Calculations on K2MoO2(PO4) (#42) with DFT-HSE06 yield a computed bandgap of 3.0 eV.
With GW (G0W0@r2SCAN), we obtain for beta-LiAsSe2 a computed bandgap of 1.5 eV. Experiment gives LiAsSe2 (Cc) a band gap of 1.11 eV (powder).
With DFT-r2SCAN, we obtain for ScIrSi3 (#107) a computed bandgap of 0.0 eV.
Calculations on C11H11N3 (#5) with r2SCAN+rVV10 yield a computed bandgap of 2.2 eV.
With DFT-r2SCAN, we obtain for CeHS (#194) a computed bandgap of 0.2 eV.
With DFT-HSE06, we obtain for magnesium orthogermanate (#74) a computed bandgap of 4.9 eV. Experiment gives Mg2GeO4 (spinel, Fd-3m) an optical gap of 5.1 eV (film, spectroscopic ellipsometry).
With DFT-HSE06, we obtain for Sr8As5H (#82) a computed bandgap of 2.0 eV.
With DFT-HSE06, we obtain for C5H12O4 (I-4) a computed bandgap of 6.9 eV.
Calculations on C9H9FN2O (#2) with DFT-HSE06 yield a computed bandgap of 3.9 eV.
With DFT-HSE06, we obtain for Cr2O3 (Pbcn) a computed bandgap of 4.5 eV. When Cr2O3 (R-3c) is measured, the band gap is 3.4 eV.
Calculations on LaInAl3 (#74) with DFT-r2SCAN yield a computed bandgap of 0.0 eV.
Calculations on Ba2ThMoO6 (I4/m) with DFT-HSE06 yield a computed bandgap of 1.4 eV.
With DFT-HSE06, we obtain for LaTa2N4 (#63) a computed bandgap of 0.0 eV.
Calculations on ZrCuSi2 (#129) with DFT-r2SCAN yield a computed bandgap of 0.0 eV.
With DFT-HSE06, we obtain for K2Ti2Se5 (#15) a computed bandgap of 1.7 eV.
With DFT-HSE06, we obtain for Pb3Fe2F12 (P-1) a computed bandgap of 4.4 eV.
With DFT-r2SCAN, we obtain for Pd3Pt4Au2 (#156) a computed bandgap of 0.0 eV.
Calculations on La6TcBr10 (#2) with r2SCAN+rVV10 yield a computed bandgap of 0.6 eV.
Calculations on ScCo4In (#216) with DFT-HSE06 yield a computed bandgap of 0.0 eV.
Calculations on Y4Bi2Sb (#122) with r2SCAN+rVV10 yield a computed bandgap of 0.0 eV.
Calculations on AgFeF5 (#15) with DFT-HSE06 yield a computed bandgap of 2.8 eV.
With DFT-HSE06, we obtain for ThI3Cl (#12) a computed bandgap of 3.4 eV.
With DFT-HSE06, we obtain for Li3CaCrN3 (#148) a computed bandgap of 1.9 eV.
Calculations on Na8Fe2O7 (#14) with DFT-HSE06 yield a computed bandgap of 3.5 eV.